GGA-PBEsol predicts that Ag8Ga3 (C2/m) has a volume of 16 Å³ per atom.
HSE predicts that LaCo2SiN (Cmcm) (remark: doubtful) has a volume of 15 Å³ per atom.
r²SCAN gives RhY₂Si₂ (C2/m, monoclinic) a volume of 20 Å³ per atom.
As measured, GeS2 (Fdd2) has a volume of 24.82 Å³/atom (diffraction). r²SCAN predicts that germanium disulfide (Fdd2, orthorhombic) has a volume of 28 Å³ per atom.
GGA-PBEsol gives CaCuAu3Al8 (C2/m) a volume of 17 Å³ per atom.
r²SCAN gives ZrSr₂S₂Te₂ (I4/mmm, tetragonal) a volume of 30 Å³ per atom.
When CuInSe2 (I-42d) is measured, the volume is 24.24 Å³/atom (diffraction). rVV10 gives copper indium diselenide (C2, monoclinic) a volume of 24 Å³ per atom.
GGA-PBEsol gives SnPd₂BaSb (P2₁/m, monoclinic) a volume of 24 Å³ per atom.
PET-OMat-S (machine-learned potential) predicts that CuAu₂Ag₇ (Pm, monoclinic) has a volume of 17 Å³ per atom.
r²SCAN+SOC predicts that InPt₂Ca (P6₃/mmc, hexagonal) has a volume of 20 Å³ per atom.
r²SCAN gives BiTlNaCs (R3m, rhombohedral) a volume of 41 Å³ per atom.
PET-OMAD-S (machine-learned potential) gives ordered SrSi₀.₅Ge₀.₅H₆ (R3̄m, rhombohedral) a volume of 10 Å³ per atom.
MACE-MPA-0 (machine-learned potential) predicts that Ni2Al3 (I4/mmm) has a volume of 13 Å³ per atom.
r²SCAN gives InAl3P3As (Cm) a volume of 22 Å³ per atom.
When ZnSe (F-43m) is measured, the volume is 22.76 Å³/atom (diffraction). GGA-PBEsol gives ZnSe (R3m) a volume of 22 Å³ per atom.
r²SCAN gives PtTi₂Ge₂ (P4/mbm, tetragonal) a volume of 16 Å³ per atom.
GGA-PBEsol gives Sn₂HgPbSe₄ (Cccm, orthorhombic) a volume of 26 Å³ per atom.
rev-vdW-DF2 predicts that Al3Sc6InGa2N12 (P-1) (remark: doubtful: the cell isn't fully relaxed) has a volume of 11 Å³ per atom.
r²SCAN predicts that SnNi₂Tb₂ (P4/mbm, tetragonal) has a volume of 19 Å³ per atom.
MACE-MPA-0 (machine-learned potential) predicts that Ge₂Si (P2₁, monoclinic) has a volume of 21 Å³ per atom.
EAM (force field) gives Al₂Co₃Ti₅ (P4/mmm, tetragonal) (remark: doubtful: it relaxed to a cell whose proportions differ from the given one's by over 8%) a volume of 15 Å³ per atom.
GGA-PBEsol predicts that Al₃BNP₃ (Cm, monoclinic) has a volume of 15 Å³ per atom.
HISS gives InV₂ (I4/mmm, tetragonal) a volume of 16 Å³ per atom.
GGA-PBEsol predicts that Ga₄PdSr (Cmcm, orthorhombic) has a volume of 19 Å³ per atom.
GGA-PBEsol gives AlSrBa₂O (P4/mmm, tetragonal) a volume of 30 Å³ per atom.
GGA-PBEsol gives Sn₄RhLa₂ (Amm2, orthorhombic) a volume of 26 Å³ per atom.
r²SCAN predicts that Ag2CuSnTe4 (I-42m) has a volume of 31 Å³ per atom.
r²SCAN predicts that Cu₂SiSe₃ (Cm, monoclinic) has a volume of 21 Å³ per atom.
SevenNet-0 (machine-learned potential) gives Cu₉Ag (Cmmm, orthorhombic) a volume of 12 Å³ per atom.
r²SCAN gives Cu₃Ag₂Co (P3̄m1, trigonal) a volume of 13 Å³ per atom.
PET-OMAD-S (machine-learned potential) predicts that GaAuSe₂ (I4̄2m, tetragonal) has a volume of 26 Å³ per atom.
HSE gives Cu₂YSi₂ (Fmmm, orthorhombic) a volume of 16 Å³ per atom.